First-principles data

DFT-r2SCAN run on Li4Sr4As3P in Pm finished: volume = 22.8 Å³ per atom
GFN1-xTB (tight binding) run on InGaAlP3 in P3m1 finished: volume = 23.1 Å³ per atom
DFT-HSE06 run on MgSiO3 ilmenite, -3% uniaxial strain along [1-100] finished: volume = 8.6 Å³ per atom [observed: unstrained MgSiO3 (R-3): volume = 8.75 Å³/atom (diffraction)]
PET-MAD-S 1.6 (machine-learned potential) run on Ru6Al5Ge in Cmmm finished: volume = 13.3 Å³ per atom
WC run on WMn2Ge in P4/mmm finished: volume = 12.5 Å³ per atom
DFT-PBEsol run on HfZrAg in I4mm finished: volume = 20.2 Å³ per atom
DFT-PBEsol run on HgCd2SnS4 in Cmmm finished: volume = 20.7 Å³ per atom
PET-OMAD-S+D3(BJ) (machine-learned potential) run on ZnSb2Te in R3m finished: volume = 28.8 Å³ per atom
rev-vdW-DF2 run on PtSe2O6F2 in P-3 finished: volume = 14.3 Å³ per atom
DFT-HSE06 run on Ag7Zn3 in C2/m, -1% biaxial strain in the (001) plane finished: volume = 16.7 Å³ per atom
r²SCAN+SOC run on V2Ru3Ir3 in R-3m finished: volume = 13.6 Å³ per atom
PET-MAD-S 1.6 (machine-learned potential) run on La3RhZn3Sn2 in P-62m finished: volume = 24.2 Å³ per atom
DFT-HSE06 run on In2AlPAs2 in P3m1 finished: volume = 25.6 Å³ per atom
DFT-r2SCAN run on Ga4NP3 in P3m1 finished: volume = 18.0 Å³ per atom
DFT-PBEsol run on TiNi3Ge2 in P63/mmc finished: volume = 12.4 Å³ per atom
rev-vdW-DF2 run on SnGeSeTe in Pm, +1.5% biaxial strain in the (001) plane finished: volume = 28.5 Å³ per atom
PET-OMat-S (machine-learned potential) run on RuPtNi3Al5 in P4mm finished: volume = 12.9 Å³ per atom
r²SCAN+SOC run on Ba2PdHg3Ga4 in P-4m2 finished: volume = 24.0 Å³ per atom
r²SCAN+SOC run on Li6TaBiO8 in Fmm2, -1% uniaxial strain along [010] finished: volume = 9.7 Å³ per atom
DFT-PBEsol run on Hf2Ni2AlAs in I-42d, +2% uniaxial strain along [001] finished: volume = 16.6 Å³ per atom
SevenNet-l3i5 (machine-learned potential) run on Nb2Mo5 in I4/mmm, +1.6% uniaxial strain along [110] finished: volume = 16.6 Å³ per atom
DFT-PBEsol run on YLuSi2O7 in C2 finished: volume = 12.8 Å³ per atom
DFT-r2SCAN run on Gd4PtHg2Ga in Pmmm, -2.25% uniaxial strain along [010] finished: volume = 24.1 Å³ per atom
rev-vdW-DF2 run on ZnAs2F12 in P-1 finished: volume = 12.6 Å³ per atom
DFT-PBEsol run on KLiSn4Cl10 in I422, at 4.5 GPa finished: volume = 21.8 Å³ per atom
DFT (LDA) run on AsCl3 in R-3, at 6 GPa (remark: doubtful: it relaxed to a cell whose proportions differ from the given one's by over 8%) finished: volume = 20.2 Å³ per atom
HSE06+D3(BJ) run on C10H6Br2AgI4N2 in P-1, at 1 GPa finished: volume = 16.6 Å³ per atom
DFT-PBEsol run on TlInSe in C2/m, +0.5% biaxial strain in the (001) plane finished: volume = 28.3 Å³ per atom
r²SCAN+rVV10 run on C2H9N4O4P in Cc finished: volume = 8.8 Å³ per atom [observed: volume = 9.31 Å³/atom (293 K, diffraction)]
MACE-MPA-0 (machine-learned potential) run on IrCoCu2Al6 in P-3m1, P-3m1 order with 0% unlike pairs finished: volume = 14.8 Å³ per atom
DFT-r2SCAN run on BaNb2O6 in Pbcn finished: volume = 14.7 Å³ per atom [observed: BaNb2O6 (P21/c): volume = 13.86 Å³/atom (diffraction)]
DFT-r2SCAN run on Ag2GeSSe2 in Cmc2_1 finished: volume = 24.4 Å³ per atom